GGA-PBE gives hexagonal ordered Ga0.75Al0.25 (space group P-6m2, hexagonal) a heat of formation of 0.04 eV/atom.
SevenNet-0 (machine-learned potential) gives Pb2RuZrO6 (space group I4/m) a heat of formation of -1.70 eV/atom.
GGA-PBEsol predicts that Tl6TeO6 (space group R-3) (remark: doubtful: it includes the strain energy of another functional's geometry) has a heat of formation of -0.76 eV/atom.
GGA-PBE gives SnSi5Ge6 (space group P-4m2) (remark: doubtful: it includes the strain energy of another functional's geometry) a heat of formation of 0.07 eV/atom.
r2SCAN+D3(BJ) gives hexagonal SnTiS4 (space group P-6m2, hexagonal) a heat of formation of -0.82 eV/atom.
LDA gives CoIrSi2 (space group P21) a heat of formation of -0.69 eV/atom.
r²SCAN gives monoclinic Zn3CdMg2O6 (space group Cm, monoclinic) a heat of formation of -1.95 eV/atom.
PET-OMat-S (machine-learned potential) gives PbCdSSe (space group P4/mmm) a heat of formation of -0.48 eV/atom.
LDA gives tetragonal thallium gallium diselenide (TlGaSe2) (space group I4/mcm, tetragonal) a heat of formation of -0.52 eV/atom.
RPBE predicts that tetragonal PbCu2GeSe4 (space group I-4, tetragonal) has a heat of formation of -0.20 eV/atom.
PET-OMat-S+D3(BJ) (machine-learned potential) gives rock-salt rubidium chloride (space group Fm-3m, cubic) a heat of formation of -2.21 eV/atom. As measured, RbCl (Fm-3m) has a formation enthalpy of -430.5 kJ/mol (298 K, thermochemical table).
PET-OMat-S (machine-learned potential) gives rhombohedral CdPb3S4 (space group R-3m, rhombohedral) a heat of formation of -0.53 eV/atom.
MACE-MPA-0+D3(BJ) (machine-learned potential) predicts that monoclinic ordered ZnS0.25Se0.75 (space group Cm, monoclinic) (Cm ordered phase, 46% dissimilar pairs) has a heat of formation of -0.73 eV/atom.
PW91 predicts that tetragonal Al4AgNi2Ru (space group P4/mmm, tetragonal) (remark: doubtful: it includes the strain energy of another functional's geometry) has a heat of formation of -0.45 eV/atom.
rSCAN gives monoclinic In6As5Sb (space group Cm, monoclinic) (remark: doubtful: it includes the strain energy of another functional's geometry) a heat of formation of -0.35 eV/atom.
GGA-PBE predicts that cubic IrTl3F6 (space group Fm-3m, cubic) has a heat of formation of -1.59 eV/atom.